{"formula": "Sb2Se2Te", "sg": "R3m", "case": "sheet, 1 layer", "xc": "PET-OMat-S+D3(BJ) (machine-learned potential)", "cleavage energy [J/m^2]": 0.40}
{"formula": "pyrite-type MgTe2", "case": "As(Te), 1 in 16", "xc": "GGA-PBE", "ΔE_sub [eV]": 1.13}
{"formula": "pyrite-type IrO2(110) slab", "case": "6.9 Å film", "xc": "MACE-MPA-0 (machine-learned potential)", "surface energy [J/m^2]": 1.81}
{"formula": "monoclinic AlGaO3", "sg": "C2/m, No. 12", "xc": "HSE06@PBE", "calculated largest energy gap near the Fermi level [eV]": 5.302, "calculated electronic gap between occupied and empty levels [eV]": 5.302, "experiment": "AlGaO3 (alloy, R-3c): band gap = 6.45 eV (film, XPS energy-loss onset)"}
{"formula": "Ba3GaN3", "case": "(0001) film, about 8 Å thick (on the ordered crystal's own axes)", "xc": "HSE", "electron affinity [eV]": 1.98}
{"formula": "monoclinic IrRu2TiO8", "sg": "P2/m, No. 10", "xc": "TPSS", "near-Fermi-level density of states (DOS, window half-width ≈ 0.4 eV) [states/eV per atom]": 0.555}
{"formula": "tetragonal CoRuTa2", "sg": "P4/mmm, No. 123", "xc": "PBE+rVV10L", "remark": "not the ground state", "calculated band gap [eV]": 0.00}
{"formula": "chalcopyrite AgInSe2", "sg": "I-42d", "case": "Pb substituting for In, 1 in 8", "xc": "DFT-LDA", "remark": "doubtful", "net magnetic moment of the simulation cell (spin only) [Bohr magnetons]": 0.483, "largest atomic spin magnetic moment [Bohr magnetons]": 0.087}
{"formula": "trigonal TiZrS4", "sg": "P-3m1, No. 164", "case": "V(Zr) (q = 0), 24-atom cell", "xc": "DFT-LDA", "remark": "doubtful: the moment doesn't fit the electron count, so bands are partly filled on this k-mesh", "net magnetic moment of the simulation cell (spin only) [Bohr magnetons]": 1.424, "largest atomic spin magnetic moment [Bohr magnetons]": 0.220}
{"formula": "monoclinic Ru2GeSi(100) slab", "sg": "P21, No. 4", "case": "9.6 Å film", "xc": "r²SCAN", "vacuum work function [eV]": 4.63}
{"formula": "monoclinic CoLiF4", "sg": "P21/c, No. 14", "xc": "GGA-PBE", "remark": "not the ground state", "ΔE_f [eV per atom]": -2.16}
{"formula": "hexagonal SnMn3", "sg": "P63/mmc, No. 194", "case": "Pb(Sn), 1 in 6", "xc": "GGA-PBEsol", "near-Fermi-level density of states (DOS, window half-width ≈ 0.4 eV) [states/eV per atom]": 1.097, "near-E_F spin polarization [%]": 30.04, "net magnetic moment of the simulation cell (spin only) [Bohr magnetons]": 29.75, "largest atomic spin magnetic moment [Bohr magnetons]": 1.646}
{"formula": "tetragonal NbTiO4(100) slab", "sg": "I-4m2, No. 119", "case": "3.9 Å film", "xc": "GGA-PBEsol", "vacuum work function [eV]": 3.99}
{"formula": "hexagonal AgScO2", "sg": "P63/mmc, No. 194", "case": "Ag(Sc) (q = 0), 32-atom cell", "xc": "r²SCAN", "net magnetic moment of the simulation cell (spin only) [Bohr magnetons]": 2, "largest atomic spin magnetic moment [Bohr magnetons]": 0.662}
{"formula": "GeSi5N8", "sg": "Pm", "case": "C substituting for N (site 7 of 8), 1 in 16", "xc": "SevenNet-0 (machine-learned potential)", "ΔE_sub [eV]": 3.26}
{"formula": "anatase-type ZrO2(001) slab", "case": "5.4 Å film", "xc": "DFT-LDA", "calculated band gap [eV]": 3.34, "experiment": "bulk ZrO2 (P21/c): band gap = 5.5 eV"}